compound  space group  case  experimental value  method  remark  result
LiMnCl3  R-3  -  -  WC  -  average electron effective mass 2.49 m₀
MnPtCu2  No. 123  Mn_Pt (q = 0) defect, 32-site supercell, all Δμ = 0 relative to the elemental phases  -  BEEF-vdW  doubtful: it includes the strain energy of another functional's geometry  energy of formation 1.40 eV
In3Ga3AlP7  R3m  Zn substituting for In (site 3 of 3), 1 in 9  -  HSE06 hybrid DFT  -  calculated widest gap in the density of states around EF 1.722 eV; calculated ε(lowest unoccupied) − ε(highest occupied) 0.000 eV
CsKNa2Te2  No. 164  (10-10) facet, 9.3 Å thick layer  -  HSE12  doubtful: it includes the strain energy of another functional's geometry  surface energy γ 0.46 J m-2
TlIn2WO3F3  No. 146  -  -  PET-OMat-S (machine-learned potential)  -  volume 19.0 Å³/atom
NaSr2RuO6  No. 14  Na_Ru (q = 0) defect, supercell of 40 atoms  -  PBEsol+DMFT  -  long-time d-shell moment in the paramagnet (maximum over sites) 0.731 Bohr magnetons; largest instantaneous d-shell moment m_inst 1.774 Bohr magnetons
Mg2ScPd  Cmcm  Ta substituting for Sc, 1 in 6  -  HSE06 hybrid DFT  -  substitutional energy 2.33 eV
CuMnSeTe  No. 8  Se_Te (q = 0) defect, supercell of 32 atoms  -  DFT (PBEsol)  -  mean radial shift ⟨Δr⟩ of the defect's first neighbours (negative if inward) -0.167 angstrom; largest displacement magnitude among host-lattice atoms 0.222 angstrom
Ti4SnBiN2  No. 187  Vac_Bi (q = 0) defect, supercell of 32 atoms  -  DFT (PBEsol)  -  density of states N(E) averaged over approximately EF ± 0.4 eV 0.628 states/eV per atom
TiCo8  No. 139  (100) facet, 11.2 Å thick layer  -  PET-OMat-S (machine-learned potential)  -  surface energy γ 2.59 J m-2
MoRh2Zn  No. 123  Rh_Zn (q = 0) defect, supercell of 32 atoms  -  DFT (PBEsol)  -  density of states N(E) averaged over approximately EF ± 0.4 eV 0.710 states/eV per atom
fluorite PuO2  -  -  -  HSE06 hybrid DFT  doubtful: the cells may be in different spin or electronic states, so their differences needn't come from the stated change  density of states N(E) averaged over approximately EF ± 0.4 eV 0.596 states/eV per atom
Pb3O4  No. 55  -  Pb3O4 (P42/mbc): volume 18.20 Å³/atom (293 K, diffraction)  SevenNet-l3i5 (machine-learned potential)  -  volume 17.8 Å³/atom
Pb2Sn3HgS6  No. 1  S_Sn (q = 0) defect (site 1 of 3), 36-site supercell, all Δμ = 0 relative to the elemental phases  -  vdW-DF-cx  doubtful: it includes the strain energy of another functional's geometry  energy of formation 1.74 eV
HfPtPd2  No. 139  -  -  PET-OMat-S (machine-learned potential)  without LO-TO splitting  ω_max(Γ) 182 cm⁻¹
Pt4Cu5  I4/mmm  (001) surface, 7.6 Å film  -  r2SCAN+SOC  -  work function φ 5.17 eV
CaIr2Sn2  No. 129  (110) facet, 6.5 Å thick layer  -  DFT (PBEsol)  -  surface energy γ 1.18 J m-2
Ge2SeTe  No. 11  -  -  DFT-LDA  doubtful: it includes the strain energy of another functional's geometry  formation energy from the elements -0.12 eV atom⁻¹
PtAu8Ag6  No. 148  Ag_Au (q = 0) defect (next to 6 Ag and 7 Au), 30-site supercell, all Δμ = 0 relative to the elemental phases  -  DFT-LDA  doubtful: it includes the strain energy of another functional's geometry  energy of formation 0.04 eV
Pb5CdSe3Te3  No. 25  Vac_Pb (q = 0) defect (site 5 of 5), supercell of 24 atoms  -  r2SCAN+rVV10  -  calculated widest gap in the density of states around EF 0.740 eV; calculated ε(lowest unoccupied) − ε(highest occupied) 0.000 eV
Au8CuGe2  No. 12  Cu_i (q = 0) defect, supercell of 33 atoms  -  HSE06 hybrid DFT  doubtful: the cells may differ in a second way, such as a distortion that only some of them made, so their differences needn't come from the stated change  density of states N(E) averaged over approximately EF ± 0.4 eV 0.250 states/eV per atom
Sr2Ag2ZrS5  No. 12  (010) facet, 3.9 Å thick layer  -  HISS  -  calculated minimum direct energy gap 4.299 eV
Ti2VSi2  No. 127  As_Si defect, 1-in-12 replacement  -  r2SCAN meta-GGA  -  substitutional energy -0.28 eV
Ti3Au4  No. 139  -  -  PET-OMat-S (machine-learned potential)  without LO-TO splitting  ω_max(Γ) 278 cm⁻¹
Fe4Pt5  No. 139  (110) facet, 5.7 Å thick layer  -  r2SCAN meta-GGA  -  magnetization M 1.70 μ_B/atom
LaBiTe  No. 62  (100) facet, 16.0 Å thick layer  -  MS1  -  work function φ 4.36 eV
Mg2Rh5GaB2  No. 127  Pb_Ga defect, 1-in-4 replacement  -  PET-OMat-S (machine-learned potential)  -  substitutional energy 2.13 eV
MoRuGe  P-6m2  (11-20) surface, 10.5 Å film  -  HSEsol+SOC  doubtful: it includes the strain energy of another functional's geometry  surface energy γ 2.72 J m-2
Pt2NiCu3  No. 12  (100) facet, 7.8 Å thick layer  -  EAM (force field)  -  surface energy γ 2.53 J m-2
MoRh6Sn  No. 123  -  -  DFT-LDA  -  density of states N(E) averaged over approximately EF ± 0.4 eV 0.755 states/eV per atom
Ru2Co2NiSi10  -  thin film exposing the (110) face, around 9 Å in thickness, indices relative to the ordered structure's axes, outermost Co exchanged for V  -  vdW-DF  -  magnetization M 0.09 μ_B/atom
WAg  Cmme  (100) surface, 4.7 Å film  -  r2SCAN meta-GGA  -  work function φ 4.23 eV